Calculated properties

- Cs2PtCl3Br3 [R3m]: r²SCAN+D3(BJ) (remark: doubtful: it includes the strain energy of another functional's geometry) formation enthalpy -1.48 eV/atom
- CuFe2O4 [Fd-3m]: DFT (PBEsol) formation enthalpy -1.18 eV/atom [measured: CuFe2O4 (phase not stated): formation enthalpy -231.35 kcal/mol (298 K)]
- β-Si3N4 [P63/m]: r2SCAN meta-GGA (remark: doubtful: it includes the strain energy of another functional's geometry) formation enthalpy -1.33 eV/atom [measured: formation enthalpy -828 kJ/mol (powder, 298.15 K, fluorine combustion calorimetry)]
- Sn2SiGe3 [P3m1]: PBE+D3 (remark: doubtful: it includes the strain energy of another functional's geometry) formation enthalpy 0.11 eV/atom
- Ba2TiNbS6 [P-3m1]: LAK (remark: doubtful: it includes the strain energy of another functional's geometry) formation enthalpy -1.87 eV/atom
- BiSc3Se2Te4, sheet: PET-OMAD-S (machine-learned potential) formation enthalpy -1.06 eV/atom
- Bi4Sb2STe8 [C2/m]: r2SCAN meta-GGA (remark: doubtful: it includes the strain energy of another functional's geometry) formation enthalpy -0.23 eV/atom
- GaAlNAs [Pmc21]: SevenNet-l3i5 (machine-learned potential) (remark: doubtful: it relaxed to a cell whose proportions differ from the given one's by over 8%) formation enthalpy -0.41 eV/atom
- W2CoIr3 [R-3m]: DFT (PBEsol) (remark: not the ground state) formation enthalpy 0.14 eV/atom
- rock-salt ZrN [Fm-3m]: DFT (PBEsol) formation enthalpy -1.93 eV/atom [measured: formation enthalpy -87 kcal/mol (298 K)]
- MoRuN2 [Pnnm]: PET-MAD-S 1.6 (machine-learned potential) formation enthalpy 0.00 eV/atom
- TiSn2S3Se3, sheet: DFT (PBE) formation enthalpy -0.59 eV/atom
- Sc3In2GaN6 [C2/m]: DFT (PBE) formation enthalpy -0.75 eV/atom
- HfZrW4 [F-43m]: SevenNet-0 (machine-learned potential) formation enthalpy -0.28 eV/atom
- WMoTe4 [Cm], sheet, 1 monolayer: BLYP (remark: doubtful: it includes the strain energy of another functional's geometry) formation enthalpy -0.06 eV/atom
- Sb2Se3 [Pnma], sheet, 1 monolayer: r²SCAN+D4 (remark: doubtful: it includes the strain energy of another functional's geometry) formation enthalpy -0.19 eV/atom